* SiO2, primary Si recoil, α-quartz structure, bonded to 4 O, 180-atom cell at 0 K, kicked along [0.5 0.5 -1 -0.51], 36° from pointing at a bonded neighbour, on a line that passes 0.7 Å from the O atom 3.4 Å ahead, one trajectory after a recoil of 39.1 eV: r2SCAN molecular dynamics ΔE_pot at 37.69 fs (relative to the pristine crystal) 25.79 eV, ΔE_pot at 54.48 fs (relative to the pristine crystal) 27.78 eV, ΔE_pot at 82.16 fs (relative to the pristine crystal) 29.38 eV, ΔE_pot at 123.55 fs (relative to the pristine crystal) 24.64 eV, ΔE_pot at 183.43 fs (relative to the pristine crystal) 21.40 eV, ΔE_pot at 275.5 fs (relative to the pristine crystal) 19.65 eV
* Si(OH)3-NH2 + H2O reaction in aqueous solution (Si–N cleavage, silicon nitride cluster model), no further explicit waters, etchant at 1 mol/L, associative path: r2SCAN-D4/SMD//B3LYP-D4 (remark: this method missed its lab check; the change with temperature is unreliable; ωB97M-V's Si-N barriers are far below those from measured etch rates) log10 k (Eyring, per bond, k in s⁻¹, 80 °C, pure water) 0.7, log10 k (Eyring, per bond, k in s⁻¹, 160 °C, pure water) 2.1
* (210)-cut slab of B1-MgO (Fm-3m) with 16 cationic layers and vacuum on both sides, 2×1 cell, with 2 H2O taken up on each face per 39 Å² cell: r2SCAN+rVV10 (remark: not checked against measurements; sensitive to the arrangement of H; the k-mesh can miss a band edge) VBM depth below the mean vacuum level of the two faces 5.11 eV, χ (mean of both faces) 1.02 eV, calculated band gap Eg (counting any surface states) 4.1 eV
* diamond cubic Si in Fd-3m, Br on Si's site, charge +1, no free-carrier scattering, 1e20 defects/cm³: r2SCAN + T-matrix and Boltzmann transport (remark: this method missed its lab check on dopants that give free carriers; rough, as its electronic state depends on the k-points) lattice thermal conductivity at 300 K with defect scattering from the mass difference only 97.9 W/(m·K), κ_lat at 300 K with the defect modeled as a pure force-constant perturbation 75.1 W/(m·K)
* an isolated pair of neutral Ti and In atoms, lowest electronic state found, classical scattering by the repulsive part of the potential, by centre-of-mass energy: scalar-relativistic ωB97M-V (remark: not checked against measurements) elastic momentum-transfer cross section Qm at 100 eV 4.49 Å², elastic momentum-transfer cross section Qm at 300 eV 2.67 Å², elastic momentum-transfer cross section Qm at 1000 eV 1.41 Å², elastic momentum-transfer cross section Qm at 3000 eV 0.726 Å²
* A-La2O3, Zn substituting for La, net spin 1 μB at charge 0 and 0 μB at charge -1: r2SCAN (remark: the same atoms are lower as another defect; the host also self-traps holes; from an extrapolated curve; such barriers missed their lab check, and real ones can be far lower) classical hole capture barrier at charge -1 from the configuration coordinate diagram 0.10 eV, hole capture barrier from Marcus theory (initial charge state -1) 0.12 eV
* the second transition state in the aqueous cleavage of the Si-N bond of Si(OH)3-N(SiH3)2 (a cluster model of silicon nitride) by water (helped by H2SO4), 3 further explicit waters, etchant at 1 mol/L, its parts already together, associative path; at this point: H transfer: B3LYP-D4/C-PCM Si–N_LG distance (LG: leaving group) 2.002 Å, imaginary frequency magnitude 700 cm^-1
* Ti(C2H4)I3 adsorbed on Al-terminated Al3Ti(110): rev-vdW-DF2 (remark: this method missed its lab check; some starts fell apart, so it may be short-lived) energy of formation from Ti(s), CH4(g), HI(g) and H2(g) -3.80 eV
* Os in P63/mmc: RPBE on rescaled r2SCAN geometries (remark: not checked against measurements) bulk Sharvin conductance per unit area in the [1-100] direction at 300 K 1.12 ×10¹⁵ S/m²
* a 5-atom Al cluster on TiN(111), with a full layer of NH in the places of the next N, lowest flat-lying form: r2SCAN+rVV10 (remark: an idealized termination) minimum intra-cluster Al-Al bond length 2.95 Å, nearest-neighbor distance to a surface N atom 1.92 Å, net Bader charge of the cluster 7.39 e, cluster net spin magnetic moment from Hirshfeld analysis 0.0 Bohr magnetons, cluster adhesion energy referenced to the unrelaxed gas-phase cluster in its supported shape (positive means bound) 9.45 eV
* O_i in a melt-quenched a-InGaZnO4 model, dT/dt = -270 K/ps during the quench, at a site where it rests at charge 0 as a peroxide ion, with O bonded to Zn at 2.00 Å, In at 2.07 Å, Ga at 2.30 Å, and O bonded to Ga at 1.95 Å, In at 2.31 Å, In at 2.56 Å, Fermi level at the conduction band minimum, against ½O2: HISS (remark: a learned potential made the glass; not checked against measurements, and a related check on crystals missed; one site in one model) E^f (q = 0) 1.02 eV
* wurtzite AlN with Mg on 16.7% of the cation sites and Si on 16.7% of the cation sites, stress-free, one quasi-random Al32Mg8Si8N48 cell: LDA (remark: the same calculation in r2SCAN+rVV10 missed its lab check) kt2 (electromechanical coupling) 7.9 %
* ordered In0.75Al0.25As in #215, interstitial P, an ordered alloy, with the pure elements as reservoirs: r2SCAN+rVV10 with HSE06 band edges (remark: a lower state may be missing; not checked against measurements) energy of defect formation with the Fermi level at the gap centre 2.50 eV, favoured charge state with the Fermi energy at the middle of the band gap 1 e
* a rearranged form of bare monoclinic HfO2(001), after replacing 0.9 O per nm² by S, 1.05 nm² cell: r2SCAN+rVV10 mean Bader charge before modification of surface Hf bonded to 1 S of the added atoms 2.66 e, mean net atomic charge (Bader) after modification, surface Hf with 1 added S neighbours 2.62 e, average backbond length to O before the modification for surface Hf bound to 1 of the added S (intact backbonds only) 2.088 Å, mean bond distance from surface Hf carrying 1 added S to its back-bonded O neighbours, intact bonds, after modification 2.081 Å
* gas-phase reaction GeH3(OEt) → GeH3 + OEt: a collision-limit estimate on r2SCAN-D4//PBE0-D3(BJ) (remark: not checked against measurements) upper-bound log10 k(p→∞) at 200 °C, with k in s⁻¹ -18.0, upper-bound log10 k(p→∞) at 300 °C, with k in s⁻¹ -11.5, upper-bound log10 k(p→∞) at 400 °C, with k in s⁻¹ -7.0
* H-free a-SiO_xC_y with 9 at.% C (cell composition Si42C10O64), one Ar atom, at one cell's lowest site, centred 3.38 Å from the nearest atom of the undisturbed glass, closest contact Ar to O 3.39 Å, at rest: r2SCAN+rVV10 (remark: the glass is a bond-switching model) q_Bader(Ar) 0.00 e, maximum host-atom displacement 0.01 Å, strain energy stored in the glass 0.00 eV
* amorphous indium gallium zinc oxide with an atomic ratio of In:Ga:Zn = 1:1:2, Ga atom (bonded to 4 O; 2.59 Å from the defect) at interstitial H (charge -1; as H on metal; nearest metals Ga at 1.6 Å, Zn at 2.1 Å, Ga at 2.6 Å, Zn at 2.7 Å and Ga at 3.1 Å): r2SCAN (remark: such values missed their lab check; a learned potential made the glass; usually not the lowest form at this charge) ⁷¹Ga quadrupole coupling constant (C_Q) 25.6 MHz, quadrupole asymmetry parameter η 0.73
* Si-Ge bond oxidation in an aqueous medium with H2O2 as the oxidizing agent (SiGe represented by a SiF3-GeH3 cluster), 3 further explicit waters, etchant at 1 mol/L, multistep oxidation: ωB97M-V/C-PCM//B3LYP-D4 (remark: this method missed its lab check) Gibbs free energy of the reactant complex relative to the separated reactants at 25 °C 26.5 kJ mol⁻¹, relative Gibbs energy of TS1 (Si-O bond forming and H transfer, 25 °C, separated reactants taken as zero) 36.7 kJ mol⁻¹, G(adduct intermediate) − G(separated reactants) at 25 °C 42.5 kJ mol⁻¹, ΔG(TS2) vs. separated reactants (Ge–O forming, Si–Ge and O–O breaking, H transfer, 25 °C) 68.3 kJ mol⁻¹, free energy of the product complex with respect to the isolated reactants at 25 °C -444.0 kJ mol⁻¹
* gaseous AlCl2(OSiH3), name: dichloro(siloxo)aluminium: ωB97M-V//ωB97X-D3(BJ) (remark: not checked against measurements) ionization energy without geometry relaxation 11.42 eV, adiabatic ionisation potential (AIP) 10.70 eV, AEA 1.02 eV, negative-ion vertical detachment energy 2.38 eV
* Nb2N (niobium nitride) in #162, H interstitial migration, at the highest saddle for diffusion within the (001) plane, H next to 3 Nb and 1 N: r2SCAN lower vibrational energy ħω of H perpendicular to the migration path (host atoms fixed) 190 meV, higher H vibrational frequency ħω normal to the jump path in a rigid host lattice 237 meV
* asymmetric Σ51 (1 -4 0)/(-10 -2 7) grain boundary (48.9°) in bcc Mo with an interstitial C atom, site ranked 117 of 123 from the most stable by a learned potential, 0.81 solute atoms per nm²: PBEsol (remark: not checked against measurements) energy of segregation from the most favorable bulk Mo site (negative for exothermic segregation) -0.08 eV
* gas-phase reaction of IrH(PF3)3 with H2 giving the oxidative-addition product IrH3(PF3)3: PW6B95-D3(BJ)//ωB97X-D3(BJ) (remark: the same calculation in ωB97M-V missed its lab check on transition metals' reaction enthalpies) H(products) − H(reactants) at 298 K -104.2 kJ mol⁻¹
* SiCl3I(a) → SiCl3(a) + I(a) on Si-terminated C54-TiSi2(111) with 8.8 atoms/nm² of predeposited Si, 1.36 nm² cell: harmonic transition-state theory on optB88-vdW//rev-vdW-DF2 (remark: the same calculation in rev-vdW-DF2 missed its lab check on clean surfaces' barriers) decadic logarithm of the forward rate coefficient in s⁻¹ at 200 °C 7.9, decadic logarithm of the forward rate coefficient in s⁻¹ at 300 °C 8.7, decadic logarithm of the forward rate coefficient in s⁻¹ at 400 °C 9.3, 300 °C reverse rate constant per site at unit coverages, log10(k/s⁻¹) 1.9, log10 γ at 300 °C, γ = reaction probability per gas-surface collision -3.1
* Rb3Au7 in Cmmm, axes a < c < b: r2SCAN unit-cell edge length a 5.613 Å, lattice parameter b 13.428 Å, c lattice constant 7.307 Å; vs measured: a = 5.585, b = 13.252, c = 7.258 Å (diffraction, on the paper's own axes)
* an adlayer of atomic O on Ni/Si-terminated NiSi(010) (axes b < a < c), 1.16 nm² cell: optB88-vdW//rev-vdW-DF2 (remark: not checked against measurements; the surface itself rearranges) ΔEf per adsorbate at 6.9 nm^-2 vs. O2(g), mean -3.69 eV, ΔEf per adsorbate at 10.4 nm^-2 vs. O2(g), mean -3.65 eV, ΔEf per adsorbate at 11.3 nm^-2 vs. O2(g), mean -3.59 eV, ΔEf per adsorbate at 12.1 nm^-2 vs. O2(g), mean -3.54 eV, ΔEf per adsorbate at 13.9 nm^-2 vs. O2(g), mean -3.45 eV
* vacuum-separated Hf0.5Zr0.5O2 (001) slab containing 6 cation planes and constructed from the non-centrosymmetric orthorhombic structure (space group Pca2_1), polar axis c, Hf and Zr in alternate planes, with 1 × (O replaced by NH) on each face per 26 Å² cell, faces named by its polarization as cut: PBEsol on r2SCAN+rVV10 geometries (remark: not checked against measurements; the film left that phase as it relaxed, and what it became depends on the search; rough, as the bare film leaves this phase) formation energy per NH replacing one O of the pristine slab, using NH3 and producing H2O (negative if favorable) 0.856 eV
* Hf0.5Zr0.5O2 in the monoclinic P21/c phase with cation-site fractions of 6.25% Al and 3.12% Ce and a compensating O-site vacancy fraction of 1.56%, stress-free, one quasi-random Zr15Hf14Al2CeO63 cell: HSE06 on r2SCAN+rVV10 geometries (remark: not checked against measurements) ΔE relative to the polar Pca2_1 phase -58.1 meV per formula unit
* NH3 adsorbed on bare Ir(111), coverage 0.98 per nm², intact: r2SCAN+rVV10 net charge of the adsorbed species by Bader partitioning 0.22 e, ΔWF on adsorption -1.04 eV
* isolated system of two neutral aluminum atoms, lowest electronic state found, head-on collision, by centre-of-mass energy: scalar-relativistic MP2 (remark: not checked against measurements) minimum internuclear distance at a collision energy of 1 eV 1.871 Å, minimum internuclear distance at a collision energy of 3 eV 1.730 Å, minimum internuclear distance at a collision energy of 10 eV 1.467 Å, minimum internuclear distance at a collision energy of 30 eV 1.133 Å, minimum internuclear distance at a collision energy of 100 eV 0.812 Å, minimum internuclear distance at a collision energy of 300 eV 0.594 Å
* 4H-SiC in P63mc, Nb on C's site, 4H polytype, quasi-cubic (k) C site, charge +1, Nb relaxed off the site: r2SCAN on-site force constant of Nb along the softest direction 19.5 eV/Å², Nb self-force constant in the principal direction of intermediate stiffness 30.4 eV/Å², on-site spring constant k_max of niobium in the direction of greatest stiffness 38.0 eV/Å²
* bare Ru(0001), reaction SiMe2(nBu)(NMe2) → SiMe2(nBu)* + NMe2* (SiMe2(nBu)(NMe2) = butyl(dimethylamino)dimethylsilane), 1.01 nm² cell, gas at 10 Pa: transition-state theory on r2SCAN+rVV10 (remark: this method missed its lab check on sticking probabilities; a lower path may exist; crowded by its periodic images; the product can fall back, so it assumes a further step that takes 1 s; with estimated vibrations) log10 of the net rate per site in s⁻¹ at 150 °C, for this reaction in the absence of competing ones 0.2, log10 of the net rate per site in s⁻¹ at 250 °C, for this reaction in the absence of competing ones 2.4, log10 of the net rate per site in s⁻¹ at 350 °C, for this reaction in the absence of competing ones 2.6, log10 of the net rate per site in s⁻¹ at 450 °C, for this reaction in the absence of competing ones 0.4
* (001)-oriented m-ZrO2 (P21/c) between two molybdenum (110) electrodes shorted to each other, 8 cation planes thick, clamped to the polar phase's lattice, twofold axis a along the polar phase's long axis, bcc Mo strained to fit the film, abrupt single-domain model: LDA on r2SCAN+rVV10 geometries (remark: not checked against measurements) magnitude of E⊥ in the film 0.2 MV/cm